formula & symmetry & system & theory & remark & result & measured \\
\hline
Ta$_{3}$WSe$_{8}$ (tantalum tungsten selenide) & Cm & 2D slab, 1 layer & HISS & - & theoretical electronic band gap 0.00 eV & - \\
Ta$_{2}$WMoO$_{11}$ (tantalum tungsten molybdenum oxide) & R3m & - & optB88-vdW & - & electron band mass 0.70 m0 & - \\
InGa$_{2}$AsSb$_{2}$ & Imm2 & - & r²SCAN & - & unit-cell edge length a 4.335 Å; b-axis length 12.93 Å; c-axis length 6.131 Å & - \\
La2Te3 & Fddd & - & HSE & - & ΔH$_{f}$ -1.81 eV per atom & La2Te3 (I-43d): formation enthalpy -187.5 kcal/mol (298 K) \\
Zr2ZnAl & Amm2 & (010) surface, 5.0 Å film & HSE12s & - & work function 3.28 eV & - \\
BiRhF$_{6}$ (bismuth rhodium fluoride) & R-3 & ruthenium atom occupying a rhodium lattice site, 1 in 4 & HSE & doubtful: it relaxed to a cell whose proportions differ from the given one's by over 8% & theoretical largest eigenvalue gap in the neighborhood of the Fermi level 2.527 eV; theoretical HOMO-LUMO energy gap ΔE$_{HL}$ 2.527 eV; total spin magnetic moment of the cell 1 μB; maximum local spin moment 0.746 μB & - \\
CeNiB4 & I4/mmm & neutral B vacancy (4-fold site), 24-atom cell, from the pure elements & WC & doubtful: it includes the strain energy of another functional's geometry & E$_{f}$ 2.90 eV & - \\
BaHfV$_{2}$O$_{8}$ (barium hafnium vanadium oxide) & P-3m1 & niobium atom occupying a vanadium lattice site, 1 in 6 & r²SCAN & - & unit-cell edge length a 5.664 Å; c-axis length 7.280 Å; ⟨d$_{NN}$⟩ (dopant site, 4-fold coordination) 1.845 Å; relative change in volume per atom 1.601 % & - \\
Sc$_{2}$InN$_{3}$ (scandium indium nitride) & Pmmn & (100) slab, 9.6 Å film & BEEF-vdW & doubtful: it includes the strain energy of another functional's geometry & E$_{surf}$ 2.17 J m-2 & - \\
Mg5Pd4Ni & P4/mmm & Fe substituting for Pd (next to 8 Mg, 1 Ni and 5 Pd), 1 in 16 & GGA-PBEsol & - & average DOS within approximately ±0.4 eV of the Fermi level 0.396 states/eV per atom; spin polarization P close to the Fermi level -16.25 %; total spin magnetic moment of the cell 1.867 μB; maximum local spin moment 2.315 μB & - \\
BaPdSn$_{3}$ intermetallic & I4mm & - & r²SCAN & - & unit-cell edge length a 4.926 Å; c-axis length 11.25 Å & a = 4.879 Å (X-ray powder diffraction) \\
ErTiGe & - & (001) film, about 8 Å thick, with La for the outermost Er & PBEsol+U+SOC & - & magnetic moment per atom 0.11 Bohr magnetons per atom & - \\
Sr2ZnGe2OS6 & P-421m & - & HLE16 & - & theoretical largest eigenvalue gap in the neighborhood of the Fermi level 3.022 eV; theoretical HOMO-LUMO energy gap ΔE$_{HL}$ 3.022 eV & band gap 3.3 eV (tetragonal) \\
Sc$_{6}$Ag$_{5}$Bi intermetallic & Immm & - & GGA-PBEsol & doubtful: it relaxed to a cell whose proportions differ from the given one's by over 8% & average DOS within approximately ±0.4 eV of the Fermi level 1.020 states/eV per atom & - \\
ordered InP$_{0.5}$Sb$_{0.5}$ (10-10) surface & P-3m1 & 3.4 Å film & GGA-PBEsol & - & E$_{surf}$ 0.53 J m-2 & - \\
ordered InAs$_{0.5}$Sb$_{0.5}$ & I-42d & - & PET-OMAD-S (machine-learned potential) & - & ΔH$_{f}$ -0.13 eV per atom & - \\